{"compound": "FrPN2", "space_group": "C2/c", "method": "r2SCAN+SOC", "r2SCAN gap with the coupling [eV]": 3.41}
{"compound": "La2MnTiO6", "space_group": "P21/c", "method": "r2SCAN+U", "bulk modulus [GPa]": 159}
{"compound": "Nd2CuScS5", "space_group": "Cmc21, #36", "method": "HSE06", "remark": "4f levels left out", "theoretical band gap [eV]": 0.9}
{"compound": "CsMnTiOF5", "space_group": "Imma, #74", "method": "HSE06", "theoretical band gap [eV]": 3.4}
{"compound": "Ba4AgGa", "space_group": "P4/mmm", "method": "r2SCAN+rVV10", "plasma frequency [eV]": 2.39, "rms Fermi velocity [×10⁵ m/s]": 3.67, "resistivity times mean free path [×10⁻¹⁶ Ω m²]": 34.2, "lowest plasma frequency [eV]": 0.96, "highest plasma frequency [eV]": 2.85, "resistivity times mean free path along best axis [×10⁻¹⁶ Ω m²]": 24.4}
{"compound": "CaScPd6", "space_group": "P4/mmm, #123", "method": "r2SCAN", "mean interband ε2 from 800 to 2500 nm": 15}
{"compound": "RbPO3", "space_group": "P21/c, #14", "method": "r2SCAN", "electron mass (at 2° from a) [m_e]": 0.55, "electron mass (across that direction) [m_e]": 0.52}
{"compound": "TaNiRuZn", "space_group": "F-43m, #216", "method": "r2SCAN", "states at the Fermi level [per eV per atom]": 0.67}
{"compound": "HfZr2Fe2Pd2As4", "space_group": "Pm, #6", "method": "r2SCAN", "formation energy [eV per atom]": -0.8}
{"compound": "C4H12N2NiO6S2", "space_group": "P21/c", "method": "r2SCAN+rVV10", "net magnetic moment [μB per atom]": 0.1}
{"compound": "C10H10N2S6", "space_group": "P-1", "method": "r2SCAN+rVV10", "electron density of states mass [m_e]": 3.7, "effective density of conduction states at 300 K [per cm³]": 1.8e+20, "distance to the next conduction band [eV]": 0.04, "hole mass [m_e]": 2.5, "hole density of states mass [m_e]": 2.5, "effective density of valence states at 300 K [per cm³]": 9.8e+19}
{"compound": "MnAlCrO4 spinel", "space_group": "Imma, #74", "method": "r2SCAN+U", "bulk over shear modulus": 2.40, "longitudinal sound speed [km/s]": 8.10, "transverse sound speed [km/s]": 4.19, "mean sound speed [km/s]": 4.69, "Debye temperature [K]": 642, "minimum lattice thermal conductivity [W/(m K)]": 1.9}
{"compound": "CrNi14Si", "space_group": "P4/mmm", "method": "r2SCAN", "net magnetic moment [μB per atom]": 0.3}
{"compound": "Ti4Co5Ga", "space_group": "P4/mmm, #123", "method": "r2SCAN", "mean Bader charge (Ti) [e]": 1.34, "mean Bader charge (Co) [e]": -1.10, "mean Bader charge (Ga) [e]": 0.12}
{"compound": "Mn5Pd6Ge", "space_group": "C2/m", "method": "r2SCAN", "electrons per atom (filled shells, Mn 3d)": 5.4, "band centre from the Fermi level (filled shells, Mn 3d) [eV]": -3.43, "electrons per atom (filled shells, Pd 4d)": 9.4, "band centre from the Fermi level (filled shells, Pd 4d) [eV]": -3.56, "electrons per atom (filled shells, Ge 4s)": 1.5, "band centre from the Fermi level (filled shells, Ge 4s) [eV]": -9.25}
{"compound": "SrNi(SeO4)2", "space_group": "R-3", "method": "r2SCAN+U", "field gradient Vzz (Sr) [×10²¹ V/m²]": 1.92, "field gradient's asymmetry (Sr)": 0.00, "quadrupole coupling size (Sr) [MHz]": 14.1, "highest NQR line (Sr) [MHz]": 2.35, "field gradient Vzz (Ni) [×10²¹ V/m²]": -0.69, "field gradient's asymmetry (Ni)": 0.00}
{"compound": "Ta2FeCo3", "space_group": "R-3m, #166", "method": "r2SCAN", "interband ε2 (3 eV)": 18, "interband ε2 (5 eV)": 9.5}
{"compound": "C16H14O6Zn", "space_group": "P21, #4", "method": "r2SCAN+rVV10", "electrons per atom (filled shells, O 2p)": 4.8, "band centre from the valence band top (filled shells, O 2p) [eV]": -4.35}
{"compound": "Na2LiInP2", "space_group": "Ibam", "method": "HSE06", "theoretical band gap [eV]": 1.8}
{"compound": "TiNbMn2", "space_group": "Fm-3m, #225", "method": "r2SCAN", "permittivity at 633 nm (ε1)": 19, "permittivity at 633 nm (ε2)": 28}
{"compound": "YIr2Ga3", "space_group": "Cmcm", "method": "r2SCAN", "nearest neighbours (Ir–Ga) [Å]": 2.49, "nearest neighbours (Y–Ga) [Å]": 2.99}
{"compound": "Ca2Al2SiO7", "space_group": "P-421m", "experiment": "density = 3.048 g/cm³ (tetragonal, 298 K); Ca2Al2SiO7 (alloy, P-421m): bulk modulus = 106.1 GPa (synchrotron X-ray diffraction)", "method": "r2SCAN", "shear modulus [GPa]": 58.5, "Young's modulus [GPa]": 150, "Poisson ratio": 0.28, "density [g/cm³]": 3.07, "hydrostatic bulk modulus [GPa]": 111, "universal anisotropy index": 0.42}
{"compound": "AgRhGeS4", "space_group": "Imma, #74", "method": "r2SCAN", "electron density of states mass [m_e]": 0.60, "effective density of conduction states at 300 K [per cm³]": 1.2e+19, "distance to the next conduction band [eV]": 0.10, "hole mass [m_e]": 0.83, "hole density of states mass [m_e]": 1.7, "effective density of valence states at 300 K [per cm³]": 5.5e+19}
{"compound": "C12H8MnN4S2", "space_group": "C2/c, #15", "method": "r2SCAN+rVV10", "nearest neighbours (C–H) [Å]": 1.08, "nearest neighbours (C–N) [Å]": 1.18, "nearest neighbours (C–S) [Å]": 1.62, "nearest neighbours (Mn–N) [Å]": 2.08}
{"compound": "Mg3Sn5", "space_group": "Cmmm, #65", "method": "r2SCAN", "mean Bader charge (Mg) [e]": 1.48, "mean Bader charge (Sn) [e]": -0.89}
{"compound": "CsIn2PuCl6", "space_group": "P1, #1", "method": "HSE06", "theoretical band gap [eV]": 3.2}
{"compound": "BaPt2Zn", "space_group": "R-3m, #166", "method": "r2SCAN", "states at Fermi level with spin-orbit coupling [per eV per atom]": 0.53}
{"compound": "BaMg3", "space_group": "Cmcm", "method": "r2SCAN", "theoretical band gap [eV]": 0.0}
{"compound": "YCo4Ga", "space_group": "F-43m, #216", "method": "r2SCAN", "permittivity at 633 nm (ε1)": 2.9, "permittivity at 633 nm (ε2)": 24}
{"compound": "NiPd4Au2", "space_group": "Cmmm", "method": "r2SCAN", "net magnetic moment [μB per atom]": 0.0}
{"compound": "VRuBi", "space_group": "P4/nmm, #129", "method": "r2SCAN+rVV10", "mean Bader charge (V) [e]": 0.77, "mean Bader charge (Ru) [e]": -0.92, "mean Bader charge (Bi) [e]": 0.14}
{"compound": "MgGaIO6", "space_group": "P-31c, #163", "method": "r2SCAN", "field gradient Vzz (Mg) [×10²¹ V/m²]": -0.059, "field gradient's asymmetry (Mg)": 0.00, "quadrupole coupling size (Mg) [MHz]": 0.284, "highest NQR line (Mg) [MHz]": 0.085, "field gradient Vzz (Ga) [×10²¹ V/m²]": 2.63, "field gradient's asymmetry (Ga)": 0.00}